First-principles data

Cs2PbSnBr6 in Fm-3m
functional: HSE06
calculated smallest direct band-gap energy Eg,dir: 1.39 eV

SnPSeS2 in Pc
functional: r²SCAN+rVV10
formation energy: -0.38 eV atom⁻¹

CsTl7(TeO3)4 in Pc
functional: G0W0 from r²SCAN (with r²SCAN's spin-orbit coupling added)
smallest direct bandgap in single-shot GW (G₀W₀) with spin–orbit effects: 3.40 eV
calculated difference between the direct and fundamental band gaps (G0W0+SOC): 0.00 eV

BiAuO2 in C2/m
functional: r2SCAN
calculated energy band gap: 1.37 eV

LiAlCl4 in P2/c
functional: time-dependent LDA
position of the main maximum of −Im(1/ε) in TD-DFT: 21.5 eV

In6WO12 in R-3
functional: r2SCAN
ρ: 7.55 g/cm3
E_compound − E_competing phases: 7 meV per atom
E_coh: 4.91 eV atom⁻¹

BeIn2Te4 in I-42m
functional: r²SCAN+rVV10
formation energy: -0.43 eV atom⁻¹

Heusler Ni2CuSn
functional: r2SCAN
net spin moment: 0.00 Bohr magnetons per atom

YAlGe in Cmcm, element: Ge
functional: PBEsol, harmonic
PBEsol rms displacement of Ge along one axis at 298 K: 0.077 Å

CaY2Ga6 in P6/mmm
functional: r2SCAN
ρ: 5.49 g/cm3
E_compound − E_competing phases: 17 meV per atom
E_coh: 3.74 eV atom⁻¹
density of states at the Fermi level: 0.37 per eV per atom

cubic Na3Sb
functional: r2SCAN
E_compound − E_competing phases: 23 meV per atom

LiN in Immm
functional: r2SCAN
formation energy: -0.33 eV atom⁻¹

CdP2 in Pna21
functional: r2SCAN
calculated Kane energy parameter of the lowest vertical band-to-band transition: 0.08 eV
calculated offset of the absorption edge above Eg: 0.35 eV

cubic RbCdF3
functional: r2SCAN
ρ: 4.90 g/cm3
experiment: density 4.971 g/cm³ (perovskite (cubic), 298 K, X-ray)

Bi4O7 in P-1
functional: DD-r²SCANH with spin-orbit coupling
bandgap difference (lowest direct − fundamental, DD-r2SCANH): 0.11 eV

NaAcBi2Te in P4/nmm
functional: r²SCAN+rVV10
formation energy: -1.02 eV atom⁻¹

Hf2Pb in I4/mmm
functional: PBEsol
ρ: 13.71 g/cm3
density of states at the Fermi level: 0.59 per eV per atom

Sm3Ta2N6 in I4/mmm
functional: r2SCAN
remark: 4f moments left out
net spin moment: 0.00 Bohr magnetons per atom

LiSr2CuH6 in P4/mmm
functional: r2SCAN
formation energy: -0.49 eV atom⁻¹

Nb2O5 in I-4m2, spin polarization neglected
functional: r2SCAN
formation energy: -2.87 eV atom⁻¹
experiment: Nb2O5 (phase not stated): formation enthalpy -1945.4 kJ/mol

Ba2Ge in Pnma
functional: r2SCAN
mean atomic volume: 39.0 Å³ per atom
experiment: volume 38.42 Å³/atom (diffraction)

Na2LiAlF6 in I4_1/acd
functional: r²SCAN+rVV10
formation energy: -3.44 eV atom⁻¹

BaPd2Al2 in I4/mmm, wavelength: 633, thickness: 10
functional: PBEsol, for the best-conducting or the mean polarisation
Epl of the lowest plasmon mode (best-conducting or average polarization): 11.43 eV

CsCu3O2 in P-3m1
functional: HSE06
calculated energy band gap: 2.89 eV